DFT results

| crystal | space group | method | remark | ε(0) | experiment |
|---|---|---|---|---|---|
| rhombohedral ScInGaAlO$_{6}$ | R3 | PBEsol | - | 15.6 | - |
| orthorhombic CsNa$_{2}$BO$_{3}$ | Pmmn | PBE | - | 8.2 | - |
| monoclinic NaLi$_{3}$Al$_{4}$O$_{8}$ | C2 | PBEsol | - | 6.4 | - |
| orthorhombic Mg$_{3}$ZnF$_{8}$ | Immm | PBEsol | - | 6.0 | - |
| BiSbO4 | Cmmm | PBE | doubtful | 23.6 | BiSbO4 (C2/c): static permittivity = 20.1 (powder, dielectric measurement at 1 MHz) |
| K2H6SnO6 | R-3 | PBE | - | 7.2 | - |
| tetragonal CeSnO$_{4}$ | I4$_{1}$/amd | PBE | - | 37.6 | - |
| rhombohedral Y$_{2}$ScAlO$_{6}$ | R3 | PBEsol | - | 16.7 | - |
| rock salt RbH | - | PBEsol | - | 8.4 | - |
| cubic Na$_{3}$LiBr$_{4}$ | P$\bar{4}$3m | PBE | - | 4.3 | - |
| monoclinic TiSiN$_{2}$O | Cm | PBE | - | 15.2 | - |
| NaNbO3 | R3c | PBEsol | - | 53.0 | NaNbO3 (Pbcm): static permittivity = 600 (single crystal) |